Relaxed structures from a DFT study of interstitial W in As2Se3 (P21/c)

They can include metastable forms and reference structures, such as a clean host or a free molecule. Learned potentials proposed many of the starting structures, and made any amorphous part.

A periodic cell (As24Se36W, charge -3, net moment 1 μB), relaxed in HSE06 with forces of up to 0.13 eV/Å left:
61
Lattice="0 9.9959 0 0.1042 0 12.0943 12.9675 0 0.0064" pbc="T T T"
As 4.467 3.27 0.142
As 0.935 3.672 0.086
As 8.062 6.702 0.073
As 12.329 6.741 0.104
Se 4.497 8.629 1.076
Se 8.643 8.786 1.113
Se 12.916 8.812 1.166
Se 6.287 2.006 1.275
Se 10.569 2.134 1.521
Se 2.285 0.922 1.676
Se 2.393 5.718 1.682
Se 6.583 5.819 1.788
Se 10.813 5.938 1.829
W 2.585 3.158 2.055
As 5.979 7.907 2.801
As 10.22 8.058 2.791
As 1.546 8.348 2.855
As 4.858 2.497 3.077
As 9.052 2.995 3.203
As 0.363 3.413 3.408
Se 8.488 0.891 4.203
Se 12.856 1.196 4.333
Se 2.439 3.824 4.498
Se 4.546 6.95 4.507
Se 8.865 7.064 4.541
Se 0.181 7.283 4.548
Se 4.317 0.52 4.646
Se 6.171 3.706 4.699
Se 10.436 3.86 4.955
As 6.987 1.77 5.918
As 2.806 1.671 5.981
As 11.305 1.878 6.028
As 5.923 8.187 6.13
As 1.633 8.315 6.201
As 10.169 8.312 6.201
Se 6.483 6.097 7.146
Se 2.169 6.183 7.16
Se 10.955 6.267 7.189
Se 8.432 3.06 7.369
Se 4.185 2.996 7.477
Se 12.765 3.1 7.566
Se 4.373 8.983 7.821
Se 8.586 9.005 7.826
Se 0.119 9.153 7.917
As 8.066 6.703 8.846
As 3.81 6.843 8.8
As 12.477 7.034 8.877
As 2.773 2.104 9.256
As 7.062 2.352 9.251
As 11.64 2.105 9.497
Se 2.358 4.278 10.191
Se 6.814 4.504 10.157
Se 10.855 4.198 10.348
Se 6.768 7.863 10.546
Se 2.519 7.851 10.577
Se 11.059 7.993 10.598
Se 8.688 1.347 10.789
Se 4.316 1.296 10.862
Se 0.31 1.547 11.147
As 9.271 3.319 11.959
As 3.971 6.574 12.061

A periodic cell (As24Se36W, charge +6), relaxed in HSE06 with forces of up to 0.10 eV/Å left:
61
Lattice="0 9.9959 0 0.1042 0 12.0943 12.9675 0 0.0064" pbc="T T T"
As 8.183 6.765 0.131
As 12.554 6.879 0.099
W 2.308 9.962 0.144
As 3.626 7.188 0.186
Se 8.83 8.8 1.189
Se 2.017 2.018 1.301
Se 6.197 1.926 1.423
Se 0.254 8.89 1.369
Se 10.561 1.937 1.462
Se 4.019 9.237 1.545
Se 2.345 5.927 1.774
Se 6.518 6.021 1.762
Se 11.103 5.995 1.811
As 10.341 8.019 2.86
As 1.746 7.836 3.085
As 4.85 2.97 3.186
As 9.222 2.959 3.172
As 6.717 7.827 3.232
As 0.124 2.974 3.377
Se 4.259 0.896 4.224
Se 12.837 0.755 4.256
Se 8.676 0.916 4.257
Se 8.878 6.867 4.491
Se 4.896 7.039 4.563
Se 11.037 3.687 4.742
Se 0.32 6.895 4.711
Se 1.89 3.771 4.788
Se 6.416 3.772 4.825
As 2.6 1.724 5.798
As 7.107 1.771 5.907
As 11.379 1.613 5.979
As 1.764 8.187 6.228
As 10.25 8.19 6.21
As 6.071 8.386 6.217
Se 10.879 6.133 7.235
Se 2.579 6.153 7.188
Se 4.004 2.945 7.395
Se 6.395 6.266 7.38
Se 12.803 2.895 7.502
Se 8.494 2.98 7.51
Se 4.488 9.194 7.817
Se 0.17 8.995 7.857
Se 8.759 9.005 7.902
As 4.28 6.961 8.668
As 12.497 6.902 8.849
As 2.473 2.106 9.021
As 8.182 6.947 8.974
As 11.461 1.839 9.202
As 7.181 1.897 9.221
Se 2.077 4.167 10.158
Se 6.396 3.934 10.252
Se 11.15 3.914 10.35
Se 11.196 7.972 10.612
Se 2.217 8.164 10.573
Se 4.112 1.103 10.67
Se 6.894 8.006 10.688
Se 8.769 1.167 10.867
Se 0.122 1.162 10.993
As 0.502 3.389 11.798
As 4.901 3.073 11.92
As 9.374 3.186 11.938

A periodic cell (As24Se36W, charge +5, net moment 1 μB), relaxed in HSE06 with forces of up to 0.13 eV/Å left:
61
Lattice="0 9.9959 0 0.1042 0 12.0943 12.9675 0 0.0064" pbc="T T T"
As 8.198 6.766 0.142
As 12.534 6.827 0.099
W 2.268 9.929 0.107
As 3.584 7.187 0.173
Se 8.842 8.81 1.192
Se 0.228 8.867 1.337
Se 6.168 1.958 1.411
Se 2.006 2.096 1.382
Se 10.59 1.941 1.456
Se 4.03 9.248 1.487
Se 2.329 5.93 1.792
Se 6.544 6.032 1.784
Se 11.081 5.977 1.829
As 10.352 8.02 2.861
As 1.72 7.857 3.074
As 4.861 3.004 3.197
As 9.238 2.958 3.174
As 6.729 7.853 3.247
As 0.246 2.909 3.266
Se 12.88 0.742 4.223
Se 4.275 0.916 4.213
Se 8.659 0.901 4.241
Se 8.873 6.875 4.492
Se 4.909 7.059 4.572
Se 0.301 6.897 4.703
Se 10.963 3.679 4.761
Se 1.915 3.752 4.77
Se 6.449 3.767 4.835
As 2.638 1.73 5.81
As 11.386 1.616 5.92
As 7.109 1.752 5.906
As 1.735 8.193 6.219
As 10.238 8.191 6.225
As 6.074 8.386 6.248
Se 10.854 6.12 7.228
Se 2.565 6.168 7.186
Se 4.037 2.961 7.403
Se 6.393 6.27 7.395
Se 8.496 2.935 7.525
Se 12.792 2.893 7.474
Se 4.477 9.217 7.829
Se 0.152 8.97 7.872
Se 8.761 9 7.927
As 4.22 7.005 8.702
As 12.47 6.869 8.848
As 2.509 2.124 9.037
As 8.173 6.929 8.98
As 11.479 1.846 9.188
As 7.152 1.875 9.225
Se 6.396 3.93 10.237
Se 2.1 4.188 10.168
Se 11.112 3.903 10.321
Se 2.204 8.088 10.519
Se 11.188 7.948 10.614
Se 4.102 1.158 10.707
Se 6.891 7.994 10.7
Se 8.745 1.159 10.873
Se 0.17 1.175 11.003
As 4.885 3.159 11.936
As 9.385 3.174 11.932
As 0.597 3.369 11.863

A periodic cell (As24Se36W, charge -4), relaxed in HSE06:
61
Lattice="0 9.9959 0 0.1042 0 12.0943 12.9675 0 0.0064" pbc="T T T"
As 4.421 3.255 0.142
As 0.963 3.673 0.141
As 8.075 6.687 0.082
As 12.313 6.77 0.111
Se 6.407 2.146 1.107
Se 4.584 8.581 1.057
Se 8.642 8.779 1.114
Se 12.819 8.876 1.151
Se 10.536 2.132 1.513
Se 2.306 0.864 1.689
Se 2.436 5.706 1.74
Se 6.622 5.782 1.807
Se 10.819 5.942 1.846
W 2.639 3.117 2.067
As 6.014 7.876 2.811
As 10.216 8.062 2.806
As 1.518 8.521 2.788
As 4.94 2.413 2.971
As 9.019 2.986 3.196
As 0.436 3.434 3.464
Se 8.459 0.882 4.193
Se 12.861 1.214 4.349
Se 2.555 3.801 4.514
Se 4.54 6.922 4.495
Se 0.186 7.409 4.529
Se 6.13 3.691 4.646
Se 8.859 7.061 4.557
Se 4.177 0.39 4.779
Se 10.422 3.872 4.93
As 6.912 1.754 5.88
As 2.787 1.714 6.02
As 11.327 1.925 6.036
As 5.871 8.19 6.133
As 1.639 8.345 6.221
As 10.163 8.325 6.207
Se 6.454 6.089 7.143
Se 2.133 6.193 7.174
Se 10.951 6.272 7.18
Se 8.38 3.036 7.326
Se 4.211 3.025 7.5
Se 12.785 3.162 7.556
Se 8.574 8.984 7.836
Se 4.343 8.935 7.864
Se 0.098 9.155 7.944
As 8.048 6.664 8.839
As 3.789 6.793 8.834
As 12.457 7.033 8.888
As 7.066 2.325 9.237
As 2.767 2.13 9.25
As 11.669 2.153 9.492
Se 2.322 4.3 10.201
Se 6.819 4.47 10.167
Se 10.888 4.235 10.359
Se 2.528 7.822 10.626
Se 6.768 7.828 10.552
Se 11.018 7.985 10.595
Se 8.762 1.343 10.721
Se 4.31 1.286 10.822
Se 0.325 1.563 11.139
As 9.253 3.32 11.926
As 3.994 6.514 12.083

A periodic cell (As24Se36W, charge +4), relaxed in HSE06 with forces of up to 0.16 eV/Å left:
61
Lattice="0 9.9959 0 0.1042 0 12.0943 12.9675 0 0.0064" pbc="T T T"
As 12.538 6.729 0.086
As 8.117 6.833 0.141
As 4.084 6.376 0.339
Se 0.425 8.756 1.219
Se 4.231 8.945 1.196
Se 8.779 8.882 1.156
Se 2.064 1.89 1.357
Se 10.482 2.005 1.439
Se 6.128 2.435 1.387
Se 11.024 6.03 1.83
Se 6.506 6.09 1.872
Se 2.527 5.68 1.983
As 10.31 8.107 2.819
As 1.905 7.796 2.963
As 9.202 3.041 3.187
As 4.753 3.135 3.249
As 0.21 2.856 3.267
As 6.671 8.001 3.315
Se 4.303 0.955 4.126
Se 12.809 0.691 4.221
Se 8.59 1 4.255
Se 8.803 6.998 4.449
Se 0.36 6.926 4.568
Se 11.042 3.691 4.71
Se 4.937 7.119 4.699
Se 1.836 3.679 4.819
Se 6.364 3.877 4.882
As 2.668 1.644 5.763
As 11.364 1.634 5.93
As 7.013 1.844 5.91
As 1.704 8.196 6.166
As 10.261 8.28 6.256
As 6.096 8.417 6.41
Se 2.439 6.191 7.221
Se 10.797 6.158 7.195
Se 6.694 6.293 7.309
Se 3.958 2.941 7.376
Se 12.767 2.876 7.509
Se 8.411 3.016 7.534
Se 13.012 8.979 7.762
Se 4.405 9.176 7.94
Se 8.862 9.097 8.005
As 12.481 6.87 8.789
As 4.003 7.014 8.842
As 2.426 2.008 8.963
As 8.261 6.974 8.994
As 11.437 1.843 9.244
As 7.009 2.044 9.24
Se 2.025 4.054 10.128
Se 6.293 4.162 10.177
Se 11.061 3.937 10.312
Se 4.086 1.142 10.628
Se 11.242 7.912 10.611
Se 2.441 7.672 10.717
Se 6.821 8.008 10.667
Se 0.127 1.052 10.946
Se 8.567 1.298 10.899
As 0.66 3.162 11.922
As 9.328 3.299 11.912
As 4.746 3.513 11.902
W 2.657 9.826 12.034

A periodic cell (As24Se36W, net moment 2 μB), relaxed in HSE06 with forces of up to 0.12 eV/Å left:
61
Lattice="0 9.9959 0 0.1042 0 12.0943 12.9675 0 0.0064" pbc="T T T"
As 3.761 6.776 0.127
As 8.028 6.771 0.141
As 12.307 6.759 0.14
Se 4.329 8.822 1.183
Se 8.672 8.787 1.228
Se 12.959 8.804 1.173
Se 6.276 1.944 1.473
Se 1.9 1.986 1.457
Se 10.614 2.067 1.484
Se 6.394 5.927 1.751
Se 10.817 5.92 1.843
Se 2.209 5.958 1.809
As 5.912 8.013 2.819
As 1.605 8.061 2.787
As 10.154 7.955 2.949
As 4.886 2.943 3.179
As 0.571 3.102 3.153
As 9.26 3.147 3.177
Se 4.283 0.875 4.238
Se 12.829 1.069 4.21
Se 8.809 1.06 4.298
Se 8.583 6.872 4.437
Se 0.232 7.03 4.522
Se 4.522 7.05 4.58
Se 10.86 4.103 4.693
Se 2.172 3.803 4.812
Se 6.418 3.765 4.83
As 2.739 1.76 5.889
As 7.169 1.784 5.927
As 11.382 2.084 5.88
As 1.598 8.174 6.135
As 5.886 8.278 6.16
As 10.88 9.113 6.156
W 9.127 7.36 6.826
Se 6.773 6.183 7.132
Se 2.203 6.165 7.237
Se 11 5.871 7.306
Se 4.149 2.924 7.501
Se 12.92 3.011 7.54
Se 8.409 3.107 7.547
Se 12.813 8.944 7.761
Se 9.278 9.597 7.811
Se 4.409 9.015 7.9
As 3.785 6.923 8.891
As 8.214 6.525 9.048
As 12.428 6.828 8.961
As 2.769 1.923 9.224
As 11.441 2.064 9.213
As 7.102 2.002 9.276
Se 2.225 4.013 10.26
Se 6.437 4.039 10.346
Se 10.838 4.125 10.295
Se 6.938 7.986 10.515
Se 2.433 7.926 10.599
Se 11.016 7.9 10.589
Se 4.32 1.092 10.863
Se 8.693 1.216 10.903
Se 12.952 1.188 10.868
As 0.659 3.2 11.933
As 4.935 3.099 11.986
As 9.334 3.249 11.972

A periodic cell (As24Se36W, charge +3, net moment 1 μB), relaxed in HSE06 with forces of up to 0.12 eV/Å left:
61
Lattice="0 9.9959 0 0.1042 0 12.0943 12.9675 0 0.0064" pbc="T T T"
As 12.489 6.703 0.108
As 3.765 6.73 0.186
As 8.132 6.826 0.163
Se 4.086 8.932 1.161
Se 8.828 8.866 1.183
Se 0.304 8.774 1.264
Se 10.536 2.011 1.441
Se 2.077 2.07 1.391
Se 6.195 2.083 1.406
Se 10.99 5.989 1.841
Se 2.358 5.803 1.888
Se 6.519 6.099 1.853
As 10.339 8.072 2.849
As 1.798 7.85 3.003
As 0.403 2.837 3.172
As 9.194 3.026 3.177
As 4.851 3.067 3.184
As 6.67 7.97 3.292
Se 12.879 0.732 4.182
Se 4.305 0.949 4.154
Se 8.588 0.95 4.208
Se 8.817 6.997 4.499
Se 0.306 6.924 4.622
Se 4.931 7.122 4.686
Se 1.939 3.709 4.789
Se 10.862 3.711 4.793
Se 6.425 3.838 4.84
As 2.72 1.697 5.806
As 11.375 1.644 5.864
As 7.058 1.804 5.887
As 1.673 8.207 6.184
As 10.275 8.258 6.255
As 6.096 8.39 6.41
Se 10.828 6.149 7.211
Se 2.444 6.193 7.194
Se 6.679 6.274 7.332
Se 4.054 2.984 7.403
Se 12.774 2.877 7.459
Se 8.466 2.952 7.521
Se 0.068 8.983 7.828
Se 8.88 9.07 8.008
Se 4.421 9.16 7.958
As 12.474 6.871 8.829
As 3.957 7.011 8.86
As 2.568 2.076 9.04
As 8.264 6.956 9.006
As 11.475 1.847 9.194
As 7.081 1.924 9.209
Se 2.065 4.146 10.142
Se 6.355 4.004 10.184
Se 11.03 3.921 10.273
Se 2.3 7.8 10.616
Se 11.218 7.925 10.627
Se 4.127 1.198 10.742
Se 6.854 8.011 10.671
Se 8.638 1.206 10.887
Se 0.132 1.139 11.009
As 9.332 3.233 11.901
As 0.658 3.312 11.902
As 4.893 3.264 11.927
W 2.334 9.924 12.062

A periodic cell (As24Se36W, charge +3, net moment 3 μB), relaxed in HSE06:
61
Lattice="0 9.9959 0 0.1042 0 12.0943 12.9675 0 0.0064" pbc="T T T"
As 12.503 6.739 0.138
As 3.8 6.784 0.209
As 8.133 6.823 0.158
Se 4.144 8.922 1.167
Se 8.816 8.863 1.18
Se 0.264 8.781 1.3
Se 10.54 2.017 1.444
Se 2.036 2.087 1.391
Se 6.217 2.07 1.43
Se 6.525 6.079 1.848
Se 2.344 5.806 1.873
Se 10.987 5.981 1.854
As 10.325 8.068 2.851
As 1.822 7.855 2.978
As 0.379 2.872 3.205
As 9.199 3.029 3.18
As 4.854 3.061 3.193
As 6.614 7.976 3.247
Se 12.886 0.746 4.192
Se 4.292 0.943 4.158
Se 8.6 0.951 4.208
Se 8.795 7.015 4.487
Se 0.307 6.935 4.607
Se 4.909 7.107 4.673
Se 1.943 3.72 4.796
Se 10.893 3.719 4.778
Se 6.423 3.832 4.85
As 2.72 1.703 5.815
As 11.387 1.658 5.876
As 7.067 1.797 5.888
As 1.662 8.213 6.172
As 10.268 8.247 6.246
As 6.083 8.38 6.384
Se 10.837 6.144 7.207
Se 2.45 6.201 7.187
Se 6.634 6.272 7.345
Se 4.069 2.98 7.403
Se 12.795 2.883 7.464
Se 8.481 2.958 7.509
Se 0.07 8.98 7.829
Se 4.419 9.175 7.93
Se 8.862 9.06 7.996
As 12.479 6.868 8.83
As 3.968 7.023 8.84
As 8.246 6.956 9.001
As 2.619 2.046 9.062
As 7.115 1.918 9.201
As 11.476 1.851 9.188
Se 6.365 3.976 10.206
Se 2.084 4.107 10.155
Se 11.005 3.935 10.252
Se 2.319 7.795 10.614
Se 11.22 7.922 10.634
Se 4.185 1.156 10.734
Se 6.854 8.012 10.671
Se 8.669 1.202 10.881
Se 13.015 1.148 11.061
As 4.897 3.196 11.938
As 9.335 3.235 11.9
As 0.637 3.322 11.905
W 2.28 9.957 12.023

A periodic cell (As24Se36W, charge -3, net moment 3 μB), relaxed in HSE06 with forces of up to 0.10 eV/Å left:
61
Lattice="0 9.9959 0 0.1042 0 12.0943 12.9675 0 0.0064" pbc="T T T"
As 4.43 3.283 0.126
As 0.945 3.62 0.077
As 8.051 6.729 0.089
As 12.321 6.723 0.136
Se 4.433 8.658 1.098
Se 8.65 8.802 1.146
Se 12.962 8.773 1.203
Se 6.273 2.028 1.289
Se 10.591 2.14 1.499
Se 2.281 5.753 1.587
Se 2.238 0.933 1.829
Se 6.561 5.857 1.799
Se 10.789 5.926 1.853
W 2.624 3.195 2.062
As 5.944 7.948 2.801
As 10.222 8.048 2.818
As 1.525 8.212 2.941
As 4.867 2.581 3.069
As 9.086 3.02 3.183
As 0.341 3.433 3.321
Se 8.488 0.922 4.181
Se 12.847 1.187 4.222
Se 2.366 3.827 4.519
Se 4.539 6.96 4.517
Se 4.402 0.582 4.56
Se 0.133 7.131 4.601
Se 8.851 7.055 4.56
Se 6.204 3.736 4.71
Se 10.473 3.844 4.952
As 2.841 1.675 5.936
As 7.01 1.792 5.918
As 11.333 1.834 5.974
As 5.929 8.198 6.119
As 1.564 8.275 6.19
As 10.18 8.295 6.206
Se 6.491 6.126 7.166
Se 2.177 6.188 7.184
Se 10.907 6.245 7.232
Se 4.182 3.003 7.449
Se 8.473 3.061 7.369
Se 12.797 3.037 7.535
Se 4.375 9.006 7.806
Se 8.602 9.034 7.821
Se 0.083 9.118 7.928
As 3.823 6.879 8.809
As 8.074 6.757 8.859
As 12.445 7.011 8.911
As 2.772 2.075 9.235
As 7.082 2.384 9.248
As 11.678 2.054 9.484
Se 2.356 4.247 10.177
Se 6.84 4.529 10.162
Se 10.905 4.167 10.312
Se 2.521 7.865 10.587
Se 6.773 7.91 10.564
Se 11.052 7.993 10.633
Se 8.684 1.353 10.793
Se 4.303 1.287 10.858
Se 0.346 1.475 11.132
As 9.305 3.334 11.93
As 3.987 6.592 12.066

A periodic cell (As24Se36W, charge -3, net moment 1 μB), relaxed in HSE06 with forces of up to 0.12 eV/Å left:
61
Lattice="0 9.9959 0 0.1042 0 12.0943 12.9675 0 0.0064" pbc="T T T"
As 4.49 3.279 0.118
As 0.935 3.653 0.076
As 8.045 6.729 0.082
As 12.328 6.733 0.126
Se 4.449 8.633 1.093
Se 8.646 8.801 1.139
Se 12.911 8.792 1.208
Se 6.298 2.015 1.264
Se 10.573 2.138 1.518
Se 2.285 0.921 1.638
Se 2.373 5.716 1.652
Se 6.564 5.83 1.786
Se 10.804 5.938 1.848
W 2.587 3.142 2.037
As 5.956 7.916 2.799
As 10.217 8.06 2.814
As 1.508 8.308 2.923
As 4.876 2.502 3.075
As 9.059 3.008 3.198
As 0.362 3.394 3.396
Se 8.493 0.898 4.194
Se 12.861 1.164 4.325
Se 2.431 3.841 4.468
Se 4.55 6.954 4.521
Se 4.344 0.537 4.625
Se 8.85 7.064 4.555
Se 0.161 7.195 4.587
Se 6.184 3.73 4.694
Se 10.458 3.861 4.945
As 7 1.793 5.913
As 2.812 1.648 5.962
As 11.303 1.859 6.007
As 5.933 8.206 6.129
As 1.611 8.287 6.201
As 10.183 8.307 6.2
Se 6.496 6.128 7.162
Se 2.181 6.171 7.185
Se 10.908 6.257 7.225
Se 8.449 3.077 7.369
Se 4.177 2.992 7.458
Se 12.767 3.062 7.554
Se 4.356 8.991 7.802
Se 8.604 9.032 7.816
Se 0.101 9.123 7.92
As 3.819 6.855 8.815
As 8.074 6.747 8.862
As 12.46 7.012 8.896
As 2.787 2.092 9.246
As 7.07 2.387 9.252
As 11.645 2.081 9.491
Se 2.364 4.262 10.189
Se 6.827 4.536 10.164
Se 10.874 4.186 10.328
Se 2.496 7.866 10.571
Se 6.772 7.909 10.556
Se 11.062 7.991 10.618
Se 4.352 1.301 10.845
Se 8.685 1.361 10.792
Se 0.318 1.512 11.129
As 9.29 3.335 11.949
As 3.958 6.592 12.038

A periodic cell (As24Se36W, charge +4, net moment 2 μB), relaxed in DD-RSH-CAM:
61
Lattice="0 9.9959 0 0.1042 0 12.0943 12.9675 0 0.0064" pbc="T T T"
As 12.499 6.786 0.126
As 3.716 6.821 0.185
As 8.105 6.803 0.158
Se 8.786 8.828 1.201
Se 0.244 8.825 1.315
Se 3.994 8.981 1.25
Se 6.195 2.017 1.425
Se 2.041 2.111 1.414
Se 10.583 1.968 1.453
Se 11.011 5.994 1.849
Se 6.463 6.082 1.832
Se 2.331 5.829 1.882
As 10.301 8.05 2.872
As 1.752 7.85 3.027
As 0.336 2.907 3.243
As 4.873 3.046 3.2
As 9.224 2.985 3.171
As 6.626 7.919 3.288
Se 12.902 0.76 4.209
Se 8.634 0.919 4.226
Se 4.275 0.951 4.19
Se 8.806 6.952 4.5
Se 0.29 6.936 4.673
Se 4.87 7.073 4.663
Se 10.912 3.707 4.771
Se 1.925 3.77 4.808
Se 6.463 3.81 4.837
As 2.7 1.754 5.826
As 11.386 1.646 5.883
As 7.097 1.782 5.895
As 1.671 8.24 6.214
As 10.229 8.226 6.242
As 6.044 8.387 6.35
Se 10.811 6.144 7.238
Se 2.479 6.229 7.215
Se 4.075 3.034 7.397
Se 6.505 6.279 7.373
Se 8.507 2.937 7.524
Se 12.762 2.924 7.464
Se 13.023 8.998 7.85
Se 4.422 9.233 7.91
Se 8.782 9.044 7.963
As 12.453 6.89 8.847
As 4.028 7.07 8.832
As 2.564 2.17 9.033
As 8.172 6.956 8.989
As 7.152 1.901 9.227
As 11.444 1.893 9.174
Se 6.398 3.956 10.233
Se 2.09 4.207 10.195
Se 11.037 3.94 10.293
Se 2.286 7.872 10.613
Se 11.181 7.936 10.641
Se 4.117 1.212 10.708
Se 6.833 8.024 10.692
Se 8.723 1.175 10.887
Se 0.18 1.195 10.973
As 9.365 3.2 11.934
As 0.645 3.342 11.924
As 4.905 3.2 11.952
W 2.302 9.976 12.084

A periodic cell (As24Se36W, charge +3, net moment 3 μB), relaxed in DD-RSH-CAM:
61
Lattice="0 9.9959 0 0.1042 0 12.0943 12.9675 0 0.0064" pbc="T T T"
W 2.165 9.989 0.005
As 3.751 6.634 0.148
As 8.004 6.793 0.176
As 12.46 6.802 0.155
Se 4.322 8.802 0.995
Se 8.644 8.823 1.219
Se 0.246 8.816 1.344
Se 6.228 2.031 1.454
Se 10.592 1.997 1.482
Se 2.075 2.12 1.453
Se 6.335 6.064 1.819
Se 2.315 5.83 1.907
Se 10.968 6.045 1.876
As 5.879 8.124 2.911
As 10.213 8.102 2.88
As 1.812 7.901 3.003
As 9.265 3.047 3.207
As 4.885 3.056 3.208
As 0.376 2.93 3.264
Se 12.929 0.78 4.219
Se 4.276 0.958 4.193
Se 8.658 0.969 4.222
Se 8.871 7.048 4.582
Se 4.577 7.078 4.622
Se 0.336 7.003 4.656
Se 10.959 3.738 4.812
Se 1.964 3.767 4.847
Se 6.465 3.826 4.845
As 2.709 1.737 5.855
As 11.423 1.662 5.905
As 7.116 1.795 5.898
As 1.721 8.245 6.247
As 10.281 8.2 6.211
As 5.975 8.329 6.209
Se 2.463 6.217 7.257
Se 10.926 6.169 7.264
Se 6.45 6.252 7.294
Se 4.094 2.981 7.445
Se 8.521 2.95 7.527
Se 12.825 2.909 7.491
Se 0.156 9.029 7.909
Se 8.742 9.027 7.889
Se 4.463 9.203 7.893
As 4.049 7.054 8.843
As 8.134 6.95 8.905
As 12.51 6.932 8.901
As 2.621 2.08 9.101
As 7.182 1.893 9.228
As 11.522 1.865 9.203
Se 6.422 3.95 10.233
Se 2.119 4.152 10.197
Se 11.067 3.925 10.293
Se 6.802 7.998 10.627
Se 2.358 7.858 10.652
Se 11.171 7.962 10.656
Se 4.188 1.165 10.76
Se 8.75 1.175 10.892
Se 0.109 1.18 11.111
As 9.392 3.205 11.933
As 4.934 3.185 11.953
As 0.688 3.345 11.958

A periodic cell (As24Se36W, charge +2), relaxed in DD-RSH-CAM:
61
Lattice="0 9.9959 0 0.1042 0 12.0943 12.9675 0 0.0064" pbc="T T T"
As 12.252 6.293 0.071
As 7.947 6.726 0.17
Se 8.636 8.779 1.18
Se 0.588 9.022 1.177
Se 6.307 2.078 1.423
Se 10.623 2.064 1.435
Se 1.968 2.172 1.387
Se 4.189 8.823 1.351
Se 2.484 5.607 1.769
Se 6.442 5.956 1.899
Se 11.044 6.047 2.115
W 0.593 6.87 2.22
As 10.14 8.245 2.947
As 2.142 8.859 2.878
As 5.961 8.037 2.959
As 0.555 3.056 3.143
As 9.215 3.062 3.148
As 4.943 3.049 3.173
Se 12.861 0.948 4.093
Se 8.604 0.967 4.141
Se 4.432 0.951 4.208
Se 12.936 6.884 4.625
Se 8.814 7.143 4.623
Se 4.61 7.048 4.655
Se 2.134 3.753 4.81
Se 6.495 3.833 4.841
Se 10.743 3.829 4.842
As 2.796 1.722 5.85
As 11.392 1.772 5.844
As 7.123 1.795 5.886
As 1.537 8.143 6.075
As 10.221 8.25 6.312
As 6.012 8.269 6.25
Se 2.234 6.132 7.141
Se 6.636 6.192 7.266
Se 10.673 6.193 7.43
Se 4.156 2.92 7.466
Se 12.818 2.89 7.454
Se 8.53 2.962 7.498
Se 0.087 8.971 7.848
Se 4.411 9.036 7.877
Se 8.663 9.107 7.966
As 3.837 6.889 8.754
As 12.454 6.903 8.918
As 8.14 6.978 8.953
As 2.784 1.932 9.206
As 11.442 1.855 9.159
As 7.135 1.958 9.209
Se 2.192 4.047 10.162
Se 10.864 3.961 10.15
Se 6.545 4.057 10.204
Se 2.527 7.931 10.571
Se 6.612 7.912 10.718
Se 13.016 1.148 10.834
Se 11.349 8.008 10.796
Se 4.36 1.212 10.884
Se 8.682 1.179 10.884
As 0.631 3.225 11.825
As 9.345 3.22 11.89
As 5.016 3.253 11.904
As 4.036 6.86 12.059

A periodic cell (As24Se36W, charge +1, net moment 1 μB), relaxed in DD-RSH-CAM:
61
Lattice="0 9.9959 0 0.1042 0 12.0943 12.9675 0 0.0064" pbc="T T T"
As 3.746 6.769 0.125
As 8.04 6.795 0.158
As 12.325 6.759 0.187
Se 4.322 8.829 1.16
Se 8.671 8.816 1.242
Se 12.966 8.821 1.178
Se 1.915 1.975 1.45
Se 6.276 1.948 1.463
Se 10.603 2.087 1.459
Se 6.41 5.935 1.747
Se 2.208 5.965 1.817
Se 10.8 5.944 1.876
As 5.888 8.021 2.8
As 1.619 8.079 2.783
As 10.172 8.001 2.953
As 0.585 3.084 3.147
As 4.883 2.946 3.166
As 9.257 3.134 3.175
Se 4.284 0.879 4.225
Se 12.842 1.054 4.208
Se 8.801 1.044 4.286
Se 8.622 6.873 4.481
Se 0.24 7.046 4.51
Se 4.5 7.044 4.555
Se 10.87 4.081 4.692
Se 2.176 3.797 4.806
Se 6.421 3.763 4.818
As 2.751 1.761 5.888
As 7.148 1.779 5.906
As 11.402 2.08 5.878
As 1.624 8.168 6.118
As 5.849 8.298 6.116
As 10.807 9.115 6.191
W 9.183 7.271 6.855
Se 6.758 6.199 7.093
Se 2.191 6.154 7.228
Se 10.94 5.827 7.371
Se 4.161 2.928 7.495
Se 12.923 3.024 7.536
Se 8.412 3.056 7.542
Se 12.836 8.934 7.761
Se 4.413 8.996 7.896
Se 9.261 9.492 7.896
As 3.772 6.905 8.887
As 8.096 6.552 9.047
As 12.522 6.89 8.998
As 2.776 1.929 9.214
As 11.447 2.069 9.21
As 7.085 1.983 9.273
Se 2.233 4.018 10.253
Se 6.421 4.026 10.325
Se 10.86 4.135 10.287
Se 6.92 8.029 10.531
Se 2.421 7.925 10.588
Se 11.075 7.917 10.605
Se 4.317 1.091 10.858
Se 8.695 1.231 10.901
Se 12.954 1.198 10.865
As 0.677 3.203 11.933
As 4.927 3.099 11.981
As 9.315 3.271 11.952

A periodic cell (As24Se36W), relaxed in DD-RSH-CAM:
61
Lattice="0 9.9959 0 0.1042 0 12.0943 12.9675 0 0.0064" pbc="T T T"
As 3.775 6.767 0.125
As 8.033 6.811 0.126
As 12.313 6.761 0.145
Se 4.329 8.818 1.171
Se 8.676 8.809 1.243
Se 12.963 8.802 1.181
Se 1.908 1.974 1.458
Se 6.277 1.955 1.47
Se 10.61 2.087 1.475
Se 6.425 5.936 1.739
Se 2.221 5.942 1.808
Se 10.784 5.919 1.825
As 1.615 8.046 2.781
As 5.894 8.007 2.815
As 10.152 7.951 2.959
As 4.88 2.947 3.176
As 0.574 3.083 3.157
As 9.277 3.165 3.182
Se 4.281 0.874 4.23
Se 12.827 1.048 4.208
Se 8.822 1.071 4.295
Se 8.587 6.838 4.457
Se 0.243 7.041 4.524
Se 4.492 7.035 4.546
Se 10.878 4.092 4.709
Se 2.17 3.796 4.814
Se 6.402 3.761 4.834
As 2.743 1.754 5.886
As 7.168 1.771 5.917
As 11.386 2.068 5.88
As 1.61 8.184 6.139
As 5.872 8.262 6.122
As 10.758 9.095 6.146
W 9.168 7.326 6.809
Se 6.774 6.183 7.11
Se 2.207 6.168 7.235
Se 10.818 5.824 7.447
Se 4.154 2.916 7.498
Se 12.913 3.019 7.539
Se 8.396 3.092 7.542
Se 12.848 8.947 7.78
Se 4.431 8.99 7.891
Se 9.222 9.573 7.864
As 3.801 6.904 8.892
As 8.16 6.585 9.031
As 12.566 6.916 8.959
As 2.768 1.924 9.222
As 11.433 2.067 9.214
As 7.11 1.982 9.275
Se 2.224 4.013 10.257
Se 6.432 4.026 10.325
Se 10.877 4.135 10.317
Se 6.907 8.036 10.516
Se 2.459 7.923 10.597
Se 11.081 7.919 10.564
Se 4.315 1.095 10.865
Se 8.722 1.235 10.9
Se 12.951 1.191 10.865
As 0.667 3.196 11.938
As 4.937 3.106 11.98
As 9.332 3.278 11.967
